Calculated properties

compound & symmetry & system & experiment & method & remark & result \\
\hline
Zr2SnN & R3m & on the lattice of Ti2SnN & - & r2SCAN & - & electron-phonon resistivity at 300 K 9.7 uOhm cm \\
sulvanite-type Cu3NbTe4 & - & - & - & HLE17 & - & computed minimum direct band gap 1.535 eV \\
CsVN2 & #227 & - & - & N12-SX & - & atomic volume 17.8 Å^3/atom \\
Rh3PtGa2 & #164 & - & - & PET-OMat-S (machine-learned potential) & - & atomic volume 14.5 Å^3/atom \\
Sc2ZrPd3 & #71 & - & - & PET-OMat-S (machine-learned potential) & - & atomic volume 19.2 Å^3/atom \\
Al5AsSb4 & R3m & at 6 GPa & - & r2SCAN & - & lowest zone-center optical phonon frequency (negative if imaginary) 37.66 cm⁻¹ \\
SrPb3O4 & I4mm & - & - & SCAN & doubtful: it includes the strain energy of another functional's geometry & formation enthalpy -1.58 eV per atom \\
Cs2CdS2 & Ibam & -1.6% biaxial strain in the (010) plane & - & PBEsol & - & static εr 9.3 \\
LiICl2 & P63/mmc & - & - & r²SCAN+D3(BJ)-ATM & without LO-TO splitting & highest Γ-point phonon frequency 305 cm⁻¹ \\
2H-tungsten(IV) selenide & - & +2.4% shear strain between [11-20] and [1-100] & unstrained WSe2 (P63/mmc): highest zone-centre phonon = 310 cm⁻¹ (resonant Raman scattering) & PET-OMAD-S+D3(BJ) (machine-learned potential) & without LO-TO splitting & highest Γ-point phonon frequency 312 cm⁻¹ \\
Cs2NaGaBr6 & #225 & - & - & HSE06 & - & computed electronic band gap 2.72 eV \\
Co3Ga2Al & #123 & - & - & BEEF-vdW & - & average DOS within approximately ±0.2 eV of the Fermi level 0.670 states/eV per atom \\